SCAN gives W$_2$MoTe$_6$ (tungsten molybdenum telluride) in C2/m, monoclinic a density of electronic states g(E) within roughly 0.2 eV on either side of the Fermi level of 0.409 states/eV per atom. DFT (PBEsol) predicts that the La-Ni-Ag compound LaNi$_4$Ag in F-43m, cubic (lattice fixed to that of LaPt$_4$Ag) has a magnetic moment per atom of 0.2 μB per atom. DFT (PBEsol) predicts that WMn2B4 in Immm (+3% biaxial strain in the (010) plane) has a lattice parameter a of 3.089 angstrom, a b-axis lattice constant of 3.003 angstrom, a c of 13.14 angstrom, a calculated density of 9.184 g/cm³, a mean nearest-neighbour distance of 1.992 angstrom and a shortest center-to-vertex distance in the W coordination polyhedron of 2.353 angstrom. vdW-DF2 gives GdCr$_4$C$_4$ (gadolinium chromium carbide) in I4/m, tetragonal a density of electronic states g(E) within roughly 0.2 eV on either side of the Fermi level of 0.861 states/eV per atom, a DOS spin polarization near E$_F$ of -3.44 % and a largest atomic spin magnetic moment of 6.703 μB. HSE06 hybrid DFT gives the Co-Au-Sn compound Co$_3$Au$_3$Sn$_2$ in Pm, monoclinic (+2% [010] uniaxial strain, lateral dimensions fixed) (remark: doubtful: the cells may be in different spin or electronic states, so their differences needn't come from the stated change) a density of electronic states g(E) within roughly 0.4 eV on either side of the Fermi level of 0.274 states/eV per atom and a largest atomic spin magnetic moment of 1.927 μB. vdW-DF predicts that bcc antimony has a volume of 30 Å³ per atom. Experiment gives Sb (R-3m) a volume of 30.21 Å³/atom (299 K, diffraction). r2SCAN meta-GGA predicts that Ti2ReIr2CoAl2 in P-4m2 has a second-order elastic constant C$_{13}$ of 163.8 GPa, a second-order elastic constant C$_{33}$ of 343.0 GPa, a second-order elastic constant C$_{44}$ of 131.9 GPa, a largest atomic spin magnetic moment of 1.175 μB, a Poisson's ratio (Voigt–Reuss–Hill average) of 0.278 and a speed of sound (longitudinal, polycrystalline) of 5.704 km s⁻¹. GW (G0W0 from PBEsol) predicts that cubic LaCuO$_3$ (at 16 gigapascals) has a theoretical electronic band gap of 0.0 eV. r2SCAN meta-GGA gives Mo$_2$Ge (molybdenum germanide) in P-31m, trigonal (remark: doubtful) a c of 5.720 angstrom. r2SCAN meta-GGA gives Zr$_6$CrAs$_2$ (zirconium chromium arsenide) in P-62m, hexagonal (at 15 gigapascals) a lattice parameter a of 7.277 angstrom, a c of 3.487 angstrom, a calculated density of 7.779 g/cm³, a mean nearest-neighbour distance of 2.670 angstrom, a shortest center-to-vertex distance in the Cr coordination polyhedron of 2.517 angstrom and a longest Cr–neighbour distance in the first coordination sphere of 2.517 angstrom. DFT (PBEsol) gives NpNi$_2$Si$_2$ (neptunium nickel silicide) in I4/mmm, tetragonal a largest atomic spin magnetic moment of 3.354 μB. PET-MAD-S 1.6 (machine-learned potential) predicts that Ti2GeAs3 in P-4m2 (remark: without LO-TO splitting) has a top zone-centre optical mode of 269 cm^-1. r2SCAN meta-GGA gives gallium antimonate in C2/m, monoclinic a lattice parameter a of 12.42 angstrom, a b-axis lattice constant of 3.869 angstrom, a c of 6.507 angstrom, a calculated density of 5.682 g/cm³, a mean nearest-neighbour distance of 1.903 angstrom and a β angle of the conventional unit cell of 107.2 deg. Experiment gives GaSbO4 (tetragonal, P42/mnm) a density of 6.57 g/cm³ (powder, from lattice parameters, X-ray density). r2SCAN meta-GGA gives the Zr-Au-Al compound ZrAu$_2$Al in P6$_3$/mmc, hexagonal ((0001) in-plane biaxial strain of -2.4%, no out-of-plane cell relaxation) a mean nearest-neighbour distance of 2.673 angstrom, a shortest center-to-vertex distance in the Zr coordination polyhedron of 2.858 angstrom and a longest Zr–neighbour distance in the first coordination sphere of 2.965 angstrom. HSE06 hybrid DFT predicts that the Mn-Pt-Fe compound MnPtFe$_4$ in Cmmm, orthorhombic has a theoretical electronic band gap of 0.0 eV. SevenNet-0 (machine-learned potential) gives TaNbN2 in Pm (Pm order with 33% unlike pairs) an E$_{form}$ of -0.9 eV/atom. OFR2 gives Nb6MnMg in Pm-3 (-0.8% uniaxial strain along [111]) (remark: doubtful) a density of electronic states g(E) within roughly 0.2 eV on either side of the Fermi level of 0.741 states/eV per atom. HSE06+D3 gives C3H3BrO2 in Cmc21 (at 4 GPa) a photon energy at which the absorption coefficient reaches 10 μm⁻¹ of 3.923 eV, a spectral reflectance at 589 nm of 10.07 %, a refractive index at 589 nm of 1.930, a k (589 nm) of 0.000, a refractive index at 193 nm of 2.112 and a k (193 nm) of 0.274. r2SCAN meta-GGA gives the Mn-Co-Al-Ga compound MnCo$_4$Al$_2$Ga in Pmmm, orthorhombic (remark: doubtful) a volume of 12 Å³ per atom. PBEsol+DMFT predicts that MnPdP in P4/nmm (on the lattice of MnNiP) has a theoretical electronic band gap of 0.0 eV. SCAN gives YAuO$_2$ (yttrium gold oxide) in P6$_3$/mmc, hexagonal (-3% uniaxial strain parallel to [11-20]) a hole effective mass (harmonic mean over directions) of 0.664 m_e, an energy relative to the unstrained structure of 6.736 meV atom⁻¹ and a σ$_{uniaxial}$ (tensile > 0) of -4.366 GPa. DFT (PBEsol) gives InMnVCl$_6$ (indium manganese vanadium chloride) in P312, trigonal a magnetic moment per atom of 0.8 μB per atom. SevenNet-l3i5+D3(BJ) (machine-learned potential) gives C$_4$H$_{12}$Br$_4$FeP in F-43m, cubic (under biaxial strain of +2% in the (001) plane) a lowest optical phonon frequency at Γ (imaginary shown as negative) of 36.54 cm^-1. PET-OMat-S (machine-learned potential) gives Cr2Ir2CoNi in Pm an E$_{form}$ of -0.1 eV/atom. MACE-MPA-0 (machine-learned potential) gives MgInF$_5$ (magnesium indium fluoride) in C2/c, monoclinic a G$_{VRH}$ of 40.45 GPa, a Hill Young's modulus E$_H$ of 104.5 GPa, a Poisson's ratio (Voigt–Reuss–Hill average) of 0.291, a speed of sound (longitudinal, polycrystalline) of 5.821 km s⁻¹, a v$_t$ (polycrystal) of 3.159 km s⁻¹ and a Debye temperature derived from elastic moduli of 438.6 K. DFT-LDA predicts that Hf$_2$TiCrN$_4$ (hafnium titanium chromium nitride) in Pmm2, orthorhombic (remark: doubtful: it includes the strain energy of another functional's geometry) has an E$_{form}$ of -1.8 eV/atom. r2SCAN meta-GGA predicts that the Ta-Ni-Al compound TaNi$_4$Al$_5$ in P4/mmm, tetragonal has an E$_{form}$ of -0.6 eV/atom. r2SCAN meta-GGA predicts that the Au-Sn-Bi compound Au$_5$Sn$_4$Bi in P3m1, trigonal has an E$_{form}$ of 0.0 eV/atom. PET-MAD-S 1.6 (machine-learned potential) predicts that Pb$_3$Cd$_2$S$_3$Te$_2$ in R3m, rhombohedral (+3% [1-100] uniaxial strain, lateral dimensions fixed) has an energy relative to the unstrained structure of 3.790 meV atom⁻¹ and a σ$_{uniaxial}$ (tensile > 0) of 1.113 GPa. N12-SX gives AgNa$_2$VSe$_4$ (silver sodium vanadium selenide) in I-42m, tetragonal (lattice fixed to that of KNa$_2$VSe$_4$) a theoretical electronic band gap of 1.2 eV. DFT (PBEsol) predicts that Mo$_2$AlN (molybdenum aluminum nitride) in P6$_3$/mmc, hexagonal (under biaxial strain of +1% in the (11-20) plane) has a density of electronic states g(E) within roughly 0.2 eV on either side of the Fermi level of 0.714 states/eV per atom, an energy relative to the unstrained structure of 1.279 meV atom⁻¹ and a half-trace of the in-plane stress tensor (compression negative) of 2.754 GPa. r2SCAN meta-GGA predicts that MgMn3Se2Te2 in P3m1 has a calculated density of 4.269 g/cm³, a mean nearest-neighbour distance of 2.632 angstrom, a lattice parameter a of 4.374 angstrom, a c of 14.14 angstrom and an average distance from the Mn site to its 4 nearest neighbors of 2.646 angstrom.